compound; space group; system; functional; atomic volume [Å³/atom]; measured
L12 Ir3Ti; Pm-3m; -; vdW-DF2; 15.7; volume = 14.21 Å³/atom (diffraction)
graphite (C); P63/mmc; (0001) plane strained biaxially by +2.4%; rev-vdW-DF2; 9.1; unstrained C (P63/mmc): volume = 8.82 Å³/atom (diffraction)
Al2PN; P-4m2; -; PBEsol; 14.8; -
fluorite CdF2; Fm-3m; +0.75% biaxial strain in the (001) plane; PET-OMat-S (machine-learned potential); 13.9; unstrained CdF2 (Fm-3m): volume = 13.03 Å³/atom (diffraction)
TiWCuAl; F-43m; -; LDA; 14.0; -
CrB-type NiB; -; -; PET-MAD-S 1.6 (machine-learned potential); 7.9; volume = 8.02 Å³/atom (diffraction)
CaSi2; I4/mmm; -; optB88-vdW; 24.1; CaSi2 (P-3m1): volume = 22.25 Å³/atom (diffraction)
antifluorite Na2O; -; -; PET-OMAD-S (machine-learned potential); 14.2; volume = 14.25 Å³/atom (diffraction)